orthorhombic MgPd2 in No. 62, (100) slab, slab thickness = 10.9 Å / DFT-LDA / computed band gap 0.0 eV
rhombohedral Cd2Zn2S3Te in No. 160 / DFT (PBEsol) / computed band gap 0.0 eV
hexagonal Y6MoSb2 in No. 189 / BEEF-vdW / computed band gap 0.0 eV
orthorhombic Ni2Si in No. 59, (010) slab, slab thickness = 5.6 Å / HSEsol / computed band gap 0.0 eV; vs expt.: bulk Ni2Si (Pnma): band gap 0 eV (metallic, no gap)
triclinic Ir4P3N5 in No. 1 / CAM-B3LYP / computed band gap 3.8 eV
monoclinic KTaO3 in No. 15 / HSE06 hybrid DFT / computed band gap 5.0 eV; vs expt.: KTaO3 (Pm-3m): band gap 3.6 eV (powder, diffuse reflectance absorption spectroscopy)
orthorhombic Mg6Sc6Zr2Ti in No. 69 / mBEEF / computed band gap 0.0 eV
hexagonal ZrCu3 in No. 194 / HISS / computed band gap 0.0 eV
orthorhombic Al2BAs3 in No. 44 / HISS+SOC / computed band gap 1.7 eV
HfSn2S2Se4 in C2/m, sheet, 1 layer / HSE06+D3 / computed band gap 1.1 eV
δ-Pd2Al3, (10-10) slab, slab thickness = 10.9 Å / r2SCAN+rVV10 / computed band gap 0.0 eV
orthorhombic LaTaO4 in No. 36 / HSE06 hybrid DFT / computed band gap 5.1 eV